Calculated properties

MgPd5Te [P4/mmm] by MS-B86bl => V/N 16.8 Å³ per atom
Au2Ga2Te3Se [C2] by r²SCAN (remark: doubtful: the cell and its end members may not have kept one structure) => mixing enthalpy with respect to I-42d AuGaTe2 and I-42d AuGaSe2 8.630 meV/atom
CsAgCdSe2 (cesium silver cadmium selenide) [#67] by SevenNet-0 (machine-learned potential) => V/N 33.4 Å³ per atom
In2GaAlP4 (indium gallium aluminum phosphide) [#156], P = 6 GPa by PBEsol+SOC => lowest q = 0 optical phonon frequency ν_opt (minus sign if imaginary) 38.29 1/cm
K2NaAgF6 (potassium sodium silver fluoride) [#225] by SCAN (remark: doubtful: a missing or small moment may come from starting with too little spin, or none) => density of electronic states g(E) within roughly 0.2 eV on either side of the Fermi level 0.907 states/eV per atom
NaHgBiF6 (sodium mercury bismuth fluoride) [#143] by SevenNet-l3i5 (machine-learned potential) (remark: without LO-TO splitting) => top zone-centre optical mode 412 1/cm
Ga5N2Sb3 [#44] by PBEsol => V/N 18.6 Å³ per atom
CsRbV2N4 (cesium rubidium vanadium nitride) [#216], ε_[110] = -2%, uniaxial by PBEsol => strain energy 2.529 meV/atom, axial stress under uniaxial loading (tensile positive) -2.285 GPa
GaAlBAs3 [P3m1], at 10 GPa by TM => V/N 17.7 Å³ per atom
Ta2Nb3VN6 (tantalum niobium vanadium nitride) [#187] by r²SCAN => density of electronic states g(E) within roughly 0.4 eV on either side of the Fermi level 0.250 states/eV per atom
β-trisilicon tetranitride [#176], strained +1.12% in shear between [0001] and [11-20] by PBEsol => lowest q = 0 optical phonon frequency ν_opt (minus sign if imaginary) 173.9 1/cm
Ga2Al2PSb3 [#8] by HSE06 => V/N 26.7 Å³ per atom
NaTe (sodium telluride) [#194] by LDA (remark: doubtful: the gap is so narrow that the bands may be crossed or inverted) => calculated band gap E_g 0.06 eV
In4BAs2PSb2 [#8] by HSE06 => CBM effective mass 0.04 mₑ
antifluorite dipotassium sulfide by PET-OMAD-S (machine-learned potential) => V/N 32.9 Å³ per atom [expt.: volume = 33.65 Å³/atom (diffraction)]
Sn3SeS5 [#156], under biaxial strain of -0.75% in the (0001) plane by HSE06+D3(BJ) (remark: without LO-TO splitting) => top zone-centre optical mode 377 1/cm